compound  space group  system  functional  V/N [Å³ per atom]  measured
B2 RhAl  Pm-3m  at 4.5 GPa  PET-OMAD-S (machine-learned potential)  12.8  -
2H-copper indium oxide  P63/mmc, no. 194  -  DFT (LDA)  13.1  CuInO2 (R-3m): volume = 13.60 Å³/atom (diffraction)
zinc telluride (ZnTe)  -  ε_biax = +1% in the (001) plane  DFT (PBEsol)  28.1  unstrained ZnTe (F-43m): volume = 28.22 Å³/atom (diffraction)
AlGaSb2  P-4m2, no. 115  -  PET-OMAD-S (machine-learned potential)  28.8  -